First-principles data

According to GGA-PBEsol, germanium carbide (P-6m2, No. 187) has a volume of 12.2 Å³/atom.

According to DFT-LDA, ordered In0.2Ga0.4Al0.4P (Imm2, No. 44) has a volume of 20.8 Å³/atom.

According to GGA-PBE, rocksalt calcium selenide has a volume of 26.5 Å³/atom.

At the GGA-PBE level, ordered In0.5Ga0.25Al0.25P0.75As0.25 (Cm, No. 8) shows a volume of 24.3 Å³/atom.

According to PET-OMat-S (machine-learned potential), ordered Sc0.5In0.5N (P4/mmm, No. 123) has a volume of 12.3 Å³/atom.

According to EAM (force field), FeCo (Pm-3m) has a volume of 11.4 Å³/atom. Measurements on it find a volume of 11.66 Å³/atom (diffraction).

According to GGA-PBE, Sn3SbAs2 (Immm, No. 71) has a volume of 26.2 Å³/atom.

According to PET-OMat-S (machine-learned potential), Ni2GeSi (Pmc21) has a volume of 12.9 Å³/atom.

At the GGA-PBE level, MgV2O6 (C2/m) shows a volume of 13.8 Å³/atom.

At the GFN1-xTB (tight binding) level, InGa3P2As2 (Pm) shows a volume of 23.6 Å³/atom.

According to GGA-PBEsol, Ba2HgBi2 (Ibam, No. 72) has a volume of 38.5 Å³/atom.

At the PET-OMAD-S (machine-learned potential) level, ordered Mg0.1Zn0.1Cd0.8Se (Pm, No. 6) shows a volume of 27.4 Å³/atom.